K₄AgAuSbAs (#8), -0.75% (001) biaxial strain by B3PW91 → theoretical band-gap energy 1.99 eV
GaAlSeS (#156), -1.2% (0001) biaxial strain by PBE+D3(BJ) → theoretical band-gap energy 1.31 eV
Al₂AsSb (#160), +0.8% (10-10) biaxial strain by HSE06@PBE → theoretical band-gap energy 0.88 eV
stishovite (SiO₂) (#136), uniaxial strain ε = +3% along [110] by GW (G0W0 from PBE) → theoretical band-gap energy 7.60 eV [measured: unstrained SiO2 (P42/mnm): optical gap 8.75 eV (single crystal, 290 K, optical absorption threshold)]
Re2S4Cl5 (P1) by HSE06@PBE → theoretical band-gap energy 1.91 eV
β-HfNI by HSE → theoretical band-gap energy 1.77 eV
rock salt RbI by HSE → theoretical band-gap energy 4.70 eV [measured: band gap 6.1 eV (rocksalt)]
BaZrGe₂O₇ (#74) by HSE06@PBE → theoretical band-gap energy 3.89 eV
MgZn₂O₃ (#156), under biaxial strain of -4.5% in the (10-10) plane, other dimensions fixed by HSE06@PBE → theoretical band-gap energy 3.05 eV [measured: MgZn2O3 (alloy, P63mc): band gap 3.99 eV (film, optical transmission)]
GaIn₂N₃ (#63) by DFT-LDA → theoretical band-gap energy 0.18 eV
AuInTe₂ (#140) by revPBE → theoretical band-gap energy 0.00 eV
Pb₂HfTiO₆ (#44) by GW (G0W0 from PBE) (remark: doubtful: the step to a band edge, which was taken from another method's bands, may not hold here) → theoretical band-gap energy 3.74 eV